When Ga2BAs3 (Imm2) (on the lattice of Ga2BP3) is calculated with HSE06 hybrid DFT, the calculated bandgap is 1.11 eV.

We ran HSE06 hybrid DFT on ZnLuPO (R-3m) (at the lattice parameters of LaZnPO) and found that its calculated bandgap is 1.50 eV.

We ran SOGGA11-X on zinc-blende CdS (F-43m) (+1% uniaxial strain along [110]) and found that its calculated bandgap is 3.84 eV. Measurements on unstrained CdS (sphalerite, F-43m) find a band gap of 2.42 eV (298 K).

We ran r²SCAN+rVV10 on ZnN₆ (C2) (+1% uniaxial deformation along [100]) and found that its calculated bandgap is 3.82 eV.

When ScCo2Pb (Fm-3m) is calculated with HSE03, the calculated bandgap is 0.00 eV.

When calcium telluride (P6₃/mmc) (at a pressure of 1.5 GPa) is calculated with HSE06 hybrid DFT, the calculated bandgap is 2.38 eV. When CaTe (Fm-3m) at ambient pressure is measured, the optical gap is 4.1 eV.

We ran BLYP on lithium gallate (I-42d) and found that its calculated bandgap is 3.48 eV. When LiGaO2 (orthorhombic, Pna21) is measured, the band gap is 5.6 eV.

We ran GW (G0W0 from r²SCAN) on SnSiO₄ (Cmmm) (-4.5% biaxial strain parallel to (001), zero out-of-plane strain) and found that its calculated bandgap is 6.21 eV.